formula	symmetry	case	method	remark	result	expt.
Ga1 O8 V3	Cm	-1.2% uniaxial strain parallel to [010]	DFT-LDA	-	maximum site-projected spin moment 0.976 μ_B	-
Ca1 Mn3 O6	R3	-	HSE	-	maximum site-projected spin moment 4.266 μ_B	-
Br1 Cl5 Fr2 Mn2	Amm2	+1.6% uniaxial strain parallel to [100]	MVS	not the ground state	maximum site-projected spin moment 4.547 μ_B	-
Ge1 Ni1 O3	R3c	lattice fixed to that of NiSnO3	HSE	-	maximum site-projected spin moment 1.763 μ_B	-
La6IrO12	R-3	+1.6% uniaxial strain along [0001]	AM05	-	maximum site-projected spin moment 1.523 μ_B	-
Fe1 O3 Sc1	R-3c	-	r²SCAN	-	maximum site-projected spin moment 4.077 μ_B	Fe1 O3 Sc1 (R3c): ordered moment = 3.71 μB (for Fe, 5 K, neutron powder diffraction)
Cd3 Mn3 Se4 Te2	P3m1	lattice fixed to that of Mg3Mn3Se4Te2	r²SCAN	-	maximum site-projected spin moment 4.503 μ_B	-
F6 Ir1 Na1	R-3	-	BLYP+SOC	-	maximum site-projected spin moment 0.785 μ_B; maximum absolute local orbital moment 0.316 μ_B	-
Li1 Lu2 O6 Ru1	P2_1/c	uniaxial [010] strain of -2.4%, laterally clamped	r²SCAN	-	maximum site-projected spin moment 1.748 μ_B; E(ε) − E(0) 5.592 meV/atom; uniaxial stress (+ tensile, − compressive) -6.948 GPa	-
Ca1 Fe1 O4	I4_1/a	-	PBEsol+SOC	-	maximum site-projected spin moment 1.188 μ_B; maximum absolute local orbital moment 0.023 μ_B	-
Co1 Mg2 O6 Sr3	C2	-	AM05	-	maximum site-projected spin moment 2.374 μ_B	-
wolframite NiWO4	-	(010) biaxial strain, ε = +1.5%	HSE	not the ground state	maximum site-projected spin moment 1.764 μ_B; E(ε) − E(0) 4.273 meV/atom; ⟨σ_∥⟩ (tension positive) 4.222 GPa	unstrained NiWO4 (P2/c): ordered moment = 2.25 μB (single crystal, for Ni, single-crystal neutron diffraction)
In2 Mn1 S2 Se2	P1	lattice fixed to that of MnGa2S2Se2	TASK	-	maximum site-projected spin moment 4.395 μ_B	-
K2CoF2Br2	C2/m	-	TPSSh	-	maximum site-projected spin moment 2.664 μ_B	-
Ni4SnSiO8	F-43m	at 8 GPa	DD-r2SCANH	-	maximum site-projected spin moment 1.705 μ_B	-
CuC2N2Se2	P-1	-	TASK	-	maximum site-projected spin moment 0.474 μ_B	-
Ag2 Mn1 Se4 Zr1	Fmm2	-	HISS	-	maximum site-projected spin moment 4.610 μ_B	-
At2 Gd1 H1	P6_3/mmc	-	rVV10+SOC	-	maximum site-projected spin moment 6.729 μ_B; maximum absolute local orbital moment 0.088 μ_B	-
O4 Rb4 Rh1	C2/m	-	r2SCAN+rVV10	-	maximum site-projected spin moment 1.463 μ_B	-
Cs1 Li1 Mn1 Te2	I-4m2	(001) biaxial strain, ε = -1.6%	HSEsol	not the ground state	maximum site-projected spin moment 4.604 μ_B; E(ε) − E(0) 2.344 meV/atom; ⟨σ_∥⟩ (tension positive) -0.751 GPa	-
Na3CrMo2O6	C2/m	-	OFR2	not the ground state	maximum site-projected spin moment 2.574 μ_B	-
orthorhombic CuGeO3	Pmma	(001) biaxial strain, ε = -0.5%	HSE06+D3(BJ)	not the ground state	maximum site-projected spin moment 0.775 μ_B; E(ε) − E(0) 0.352 meV/atom; ⟨σ_∥⟩ (tension positive) -0.976 GPa	-
Eu2 Fe1 H6	Fm-3m	(001) biaxial strain, ε = +1%	HSE	-	maximum site-projected spin moment 6.883 μ_B; E(ε) − E(0) 0.938 meV/atom; ⟨σ_∥⟩ (tension positive) 1.381 GPa	-
Cl3 Cr1	R-3c	-	r²SCAN	-	maximum site-projected spin moment 2.776 μ_B	Cl3 Cr1 (vacancy-ordered CdCl2 type): ordered moment = 3 μB (for Cr)